Calculated properties

In the lab, GaP (F-43m) shows a band gap of 2.25 eV (zincblende, indirect). DFT (PBE) predicts that GaP has a calculated energy gap of 1.6 eV.

DFT (PBE) predicts that the trigonal CaAl<sub>2</sub>PbSi (11-20) surface (P3m1) (8.7 Å slab) has a calculated energy gap of 0.2 eV.

PBE0+D3(BJ) predicts that monoclinic ordered K<sub>0.5</sub>Na<sub>0.5</sub>HSe (Pm) has a calculated energy gap of 4.1 eV.

As measured, bulk NbS2 (phase not stated) has a band gap of 0 eV (a metal, no gap). LDA (VWN) gives an atomically thin sheet of 3R-NbS<sub>2</sub> (4 ML) a calculated energy gap of 0.0 eV.

DFT (PBE) gives triclinic ordered Mg<sub>0.5</sub>Zn<sub>0.5</sub>H<sub>2</sub>SeO<sub>5</sub> (P-1) a calculated energy gap of 3.1 eV.

HSE06@PBE predicts that orthorhombic Si<sub>2</sub>GeO<sub>6</sub> (C222) has a calculated energy gap of 6.6 eV.

HSE06@PBE predicts that α-cristobalite-like CO<sub>2</sub> has a calculated energy gap of 9.0 eV.

HSE06 hybrid DFT predicts that trigonal In<sub>6</sub>SbAs<sub>2</sub>P<sub>3</sub> (P31m) has a calculated energy gap of 0.6 eV.

DFT (PBE) predicts that the tetragonal Ta<sub>4</sub>WC<sub>5</sub> (100) surface (I4/m) (3.5 Å slab) has a calculated energy gap of 0.0 eV.

Experiment gives CrBr3 (R-3) an optical gap of 1.68 eV (4.2 K, optical absorption). HSE06 hybrid DFT predicts that rhombohedral CrBr<sub>3</sub> has a calculated energy gap of 2.9 eV.

DFT (PBEsol) predicts that monoclinic LiAg<sub>2</sub>Cu<sub>2</sub>Cl<sub>5</sub> (Cm) has a calculated energy gap of 0.8 eV.

DFT (PBEsol) gives RbBa3 (P63/mmc) a calculated energy gap of 0.0 eV.

DFT (PBE) predicts that the (010) surface of RbYCdAs2 (Cmc21) (7.5 Å film) has a calculated energy gap of 0.5 eV.

DFT (PBE) predicts that the phenacite-type Ge<sub>3</sub>N<sub>4</sub> (0001) surface (7.8 Å slab) has a calculated energy gap of 0.6 eV.

PBE0@PBE gives the monoclinic ordered Sn<sub>0.5</sub>Ge<sub>0.5</sub>O<sub>2</sub> (010) surface (P2<sub>1</sub>/c) (5.0 Å slab) a calculated energy gap of 3.4 eV.

HSE06@PBE gives cubic ordered RbCd<sub>0.5</sub>Hg<sub>0.5</sub>F<sub>3</sub> (Fm-3m) a calculated energy gap of 3.6 eV.

GW (G0W0 from PBE) gives rhombohedral ordered LiTa<sub>0.5</sub>Nb<sub>0.5</sub>O<sub>3</sub> (R3) a calculated energy gap of 6.0 eV.

r2SCAN meta-GGA gives the tetragonal TiVC<sub>2</sub> (110) surface (P4/mmm) (6.3 Å slab) a calculated energy gap of 0.0 eV.

DFT (PBEsol) predicts that orthorhombic CdBiS<sub>2</sub>Cl (Pnma) has a calculated energy gap of 1.9 eV.

Measurements on bulk Si (cubic, Fd-3m) find a band gap of 1.12 eV (298 K). DFT (PBEsol) predicts that the Si (001) surface (5.4 Å layer with hydrogen surface passivation) has a calculated energy gap of 1.9 eV.

DFT (PBEsol) predicts that monoclinic ordered Sn<sub>0.5</sub>Si<sub>0.5</sub>C (Cm) has a calculated energy gap of 2.2 eV.

HSE06@PBE predicts that rhombohedral Ba<sub>2</sub>PCl (R-3m) has a calculated energy gap of 1.9 eV.

HSE06 hybrid DFT gives the (11-20) face of Pb3SSeTe (#156) (4.4 Å film) a calculated energy gap of 2.2 eV.

DFT-LDA predicts that an atomically thin sheet of monoclinic CrBr<sub>2</sub> (C2/m) (4 ML) (remark: not the ground state) has a calculated energy gap of 0.0 eV.